First-principles data

| Formula | Symmetry | Case | Theory | Remark | Result | observed |
|---|---|---|---|---|---|---|
| TiSi2O6 | C222 | P = 4 GPa | DFT-PBE | doubtful | harmonic mean of the directional hole effective masses 2.059 m₀ | - |
| CeRhIn5 | P4/mmm | -1.2% biaxial strain in the (001) plane | DFT-PBEsol | - | net spin moment 0.11 μB/atom | - |
| m-hafnium(IV) oxide | - | - | HSE06+D3(BJ)-ATM | - | theoretical minimum direct energy gap 5.708 eV | smallest direct gap 5.61 eV (monoclinic, powder, 300 K, diffuse reflectance) |
| Mg2SnSe3 | P-3m1 | - | DFT (r2SCAN) | - | formation enthalpy -1.06 eV per atom | - |
| Cu2CdSnO4 | P4mm | - | rVV10 | - | density of states within about 0.2 eV of the Fermi energy 0.304 states/eV per atom; spin polarisation near the Fermi level -9.02 % | - |
| HgZnSTe | P3m1 | - | DFT (r2SCAN) | - | formation enthalpy -0.36 eV per atom | - |
| AuCuSb | Pmm2 | - | PBEsol+D3(BJ) | - | theoretical E_gap 0.00 eV | - |
| 8H-ZnS | P63mc | - | DFT (r2SCAN) | - | theoretical E_gap 2.72 eV | band gap 3.83 eV (8H) |
| ZrTiSiGe | Pm | - | DFT-PBEsol | - | atomic volume 16.5 Å³/atom | - |
| Cd5Se2Te3 | R3m | - | Stillinger-Weber (force field) | - | atomic volume 31.4 Å³/atom | - |
| 24R-SiC | R3m | at 3 GPa | DFT (LDA) | - | volumetric change -1.276 % | - |
| InGa2N3 | P3m1 | under uniaxial strain of +2.4% in the [1-100] direction | DFT-PBEsol | - | atomic volume 12.8 Å³/atom | - |
| Cs2Sn2Cl3Br3 | P-4m2 | - | DFT-PBE | - | average electron effective mass 0.17 m₀ | - |
| β-TaNO | P21/c | -3.6% uniaxial strain along [001] | DFT-PBE | without LO-TO splitting | maximum zone-center phonon frequency (no LO-TO splitting) 832 cm⁻¹ | unstrained TaNO (P21/c): highest zone-centre phonon 835 cm⁻¹ (powder, Raman at ambient conditions) |
| Ga8P7As | F-43m | (111) in-plane biaxial strain of +2.25% | HSE06@PBE | - | theoretical E_gap 1.68 eV | - |
| Ni5Pd3 | I4/mmm | +1% (001) biaxial strain, out-of-plane dimension fixed | DFT-PBE | - | net spin moment 0.59 μB/atom | - |